{"formula": "Mg3Si2O5(OH)4", "sg": "P31m", "xc": "r²SCAN+rVV10", "average volume per atom [Å^3/atom]": 9.8, "lab value": "volume 9.95 Å³/atom (293 K, diffraction)"}
{"formula": "ScTaO4 (scandium orthotantalate)", "sg": "I-4m2", "xc": "DFT-HSE06", "average volume per atom [Å^3/atom]": 13.1}
{"formula": "Cs2Li5Zn2Cl11", "sg": "R3", "xc": "DFT-r2SCAN", "average volume per atom [Å^3/atom]": 26.9}
{"formula": "Cs2LiAlSb2", "sg": "Ibam", "xc": "r²SCAN+rVV10", "average volume per atom [Å^3/atom]": 34.1}
{"formula": "Pb(OH)3", "sg": "R3", "xc": "DFT-r2SCAN", "average volume per atom [Å^3/atom]": 11.0}
{"formula": "TlBiCl4", "sg": "C2/c", "xc": "DFT-PBE", "average volume per atom [Å^3/atom]": 34.6}
{"formula": "NbVF6", "sg": "P1", "xc": "r²SCAN+U", "average volume per atom [Å^3/atom]": 14.5}
{"formula": "Ba3SrPa2O9", "sg": "P-3m1", "xc": "DFT-r2SCAN", "average volume per atom [Å^3/atom]": 18.1}
{"formula": "Rh2IrPtAl4", "sg": "P4/mmm", "xc": "DFT-r2SCAN", "average volume per atom [Å^3/atom]": 13.6}
{"formula": "LiV2O5", "sg": "Cm", "xc": "r²SCAN+U", "average volume per atom [Å^3/atom]": 11.2, "lab value": "LiV2O5 (Cmcm): volume 12.53 Å³/atom (diffraction)"}
{"formula": "Cs2CoH5", "sg": "Fmm2", "xc": "DFT-r2SCAN", "average volume per atom [Å^3/atom]": 21.5}
{"formula": "FeI3", "sg": "R-3", "xc": "r²SCAN+rVV10", "average volume per atom [Å^3/atom]": 34.6}
{"formula": "Rb2Ni3As4", "sg": "Fmmm", "xc": "r²SCAN+rVV10", "average volume per atom [Å^3/atom]": 24.6}
{"formula": "Gd3AuN", "sg": "Pm-3m", "xc": "DFT-r2SCAN", "average volume per atom [Å^3/atom]": 22.2}
{"formula": "elpasolite Cs2KCrF6", "xc": "r²SCAN+U+rVV10", "average volume per atom [Å^3/atom]": 17.7, "lab value": "volume 18.25 Å³/atom (diffraction)"}
{"formula": "Os2TiGa", "sg": "Fm-3m", "xc": "DFT-r2SCAN", "average volume per atom [Å^3/atom]": 14.2}